DFT results

Formula  Symmetry  System  Method  Remark  Result  expt.
GaAl2BN4  P-6m2  -  PBEsol+D3(BJ)  -  harmonic mean of the directional hole effective masses 0.515 mₑ  -
NbSTe  P-6m2  on the lattice of TiSTe  DFT (r2SCAN)  -  mean density of states in a window of roughly ±0.2 eV centred on E_F 1.109 states/eV per atom  -
ordered PbSe0.5Te0.5  R-3m  -  DFT-PBE  -  calculated electronic band gap 0.63 eV  PbSe0.5Te0.5 (alloy, Fm-3m): band gap = 0.3 eV (300 K, optical gap)
Li2TaNbO6  C2  -  DFT-PBEsol  doubtful  harmonic mean of the directional hole effective masses 1.434 mₑ  -
ordered SrBr0.5I1.5  P3m1  -  BLYP+D3  without LO-TO splitting  highest-frequency Γ mode without LO–TO splitting 154 cm⁻¹  -
InGaNAs  P3m1  -  DFT-PBE  -  bulk modulus B 68 GPa  -
ordered Cd0.25Zn0.75O  P3m1  -  DFT-PBEsol  -  E_f -1.34 eV per atom  -
TiO2(B)  C2/m  -2% biaxial strain in the (001) plane  GFN1-xTB (tight binding)  -  volume per atom 10.3 Å³ per atom  unstrained TiO2 (P42/mnm): volume = 10.41 Å³/atom (diffraction)
Mg4S2SeTe  Imma  Imma order with 62% unlike pairs  LAK  -  conduction-band effective mass 0.29 mₑ  -
hexagonal-diamond Ge  -  +3.6% biaxial strain in the (0001) plane  SevenNet-l3i5 (machine-learned potential)  -  frequency of the lowest Γ-point optical mode (negative values denote imaginary frequencies) 67.02 cm⁻¹  -
BiCl3  -  atomically thin sheet, -0.8% uniaxial strain in its plane, at right angles to a shortest lattice vector  DFT-PBE  -  CBM depth below vacuum 4.42 eV  -
cubic perovskite SrSnO3  -  -  LAK  -  volume per atom 13.6 Å³ per atom  SrSnO3 (Pnma): volume = 13.13 Å³/atom (diffraction)
Sr2ZrNbO6  I4/m  -  MACE-MPA-0 (machine-learned potential)  -  energy relative to the P4/mmm phase -23.02 meV/atom  -
AlVC2  P3m1  +2% uniaxial strain along [0001], other dimensions held  PET-OMat-S (machine-learned potential)  -  strain energy E_s 3.214 meV/atom; uniaxial normal stress (compression negative) 4.785 GPa  -
In2AlAsSb2  P3m1  -  DFT-PBE  without LO-TO splitting  highest-frequency Γ mode without LO–TO splitting 333 cm⁻¹  -
ZrWSe2Te2  P2/m  -  DFT-PBEsol  -  mean density of states in a window of roughly ±0.2 eV centred on E_F 0.557 states/eV per atom  -